| compound | symmetry | case | experiment | functional | remark | result |
|---|---|---|---|---|---|---|
| Mg2TeSe | No. 115 | Br_{Te} center, sublattice concentration 1/8 | - | HSE06 | doubtful: the cells may be in different spin or electronic states, so their differences needn't come from the stated change | computed widest DOS gap near the Fermi level E_F 2.142 eV |
| zinc-blende CdSe | F-43m | - | CdSe (P63mc): volume 28.05 Å³/atom (diffraction) | bond-order (force field) | - | atomic volume 27.6 Å3/atom |
| Al6Ga2P7Sb | Cm | - | - | PBE | - | average distance from Ga to its 4 nearest neighbors 2.424 angstrom; average distance from Al to its 4 nearest neighbors 2.424 angstrom |
| FeB4 (iron tetraboride) | No. 58 | P_{B} center (6-fold site), 6.25% P-doped | - | PBE | - | electronic DOS in a window of about ±0.4 eV centered on the Fermi energy 0.441 states/eV per atom |
| zinc-blende indium monophosphide | - | (1 1 0) face, 10.5 Å thick layer | - | PBE | - | average distance from each atom to its closest neighbor 2.560 angstrom; film thickness measured between the outermost atomic centers 8.870 angstrom; shortest nearest-neighbor distance 2.537 angstrom |
| NiSi (nickel monosilicide) | - | film, in (001) orientation,, approx. thickness 8 Å, Ge instead of the outermost Si | - | WC | - | workfunction 4.59 eV |
| Ti3Pt2NiGe3 | No. 119 | (1 0 0) face, 6.2 Å thick layer | - | r2SCAN | - | workfunction 4.43 eV |
| InAlO3 | Cm | - | - | PBEsol | - | atomic volume 11.6 Å3/atom |